Simulation summary

According to r2SCAN, Na4ZnTeO6 [C2] has a r2SCAN gap without the coupling of 2.89 eV. At the r2SCAN level, rhombohedral AuBa2As [R3m, No. 160] shows a r2SCAN gap without the coupling of 0.84 eV. According to r2SCAN, cubic SnMg6O8 [Fm-3m, No. 225] has a r2SCAN gap without the coupling of 4.66 eV. At the r2SCAN level, orthorhombic SnBa2S4 [Ama2, No. 40] shows a r2SCAN gap without the coupling of 3.00 eV. At the r2SCAN level, Ba2In2O5 [P4/mmm] shows a r2SCAN gap without the coupling of 0.72 eV. Experiment gives Ba2In2O5 (Ima2) an optical gap of 2.94 eV (at an unstated temperature, by diffuse reflectance spectroscopy, on a polycrystal). At the r2SCAN level, Ba4AlSbO8 [Cmmm] shows a r2SCAN gap without the coupling of 3.50 eV. According to r2SCAN, monoclinic ZrCs2Br4F2 [C2/m, No. 12] has a r2SCAN gap without the coupling of 3.36 eV. According to r2SCAN, monoclinic C12H6Cl4 [C2/c, No. 15] has a r2SCAN gap without the coupling of 3.25 eV. According to r2SCAN, C15H12O4 [P21] has a r2SCAN gap without the coupling of 1.95 eV. At the r2SCAN level, cubic HgNaF3 [P213, No. 198] shows a r2SCAN gap without the coupling of 1.92 eV. At the r2SCAN level, K2NaAg3(CN)6 [P-31m] shows a r2SCAN gap without the coupling of 2.82 eV. According to r2SCAN, rhombohedral PbZnSe2O8 [R-3, No. 148] has a r2SCAN gap without the coupling of 3.94 eV. At the r2SCAN level, cubic InAuHf [F-43m, No. 216] shows a r2SCAN gap without the coupling of 0.51 eV. At the r2SCAN level, SrGa12O19 [P63/mmc] shows a r2SCAN gap without the coupling of 2.89 eV. According to r2SCAN, Rb3La2InO6 [C2/m] has a r2SCAN gap without the coupling of 3.32 eV. At the r2SCAN level, monoclinic PtCaCl6 [C2/c, No. 15] shows a r2SCAN gap without the coupling of 2.21 eV.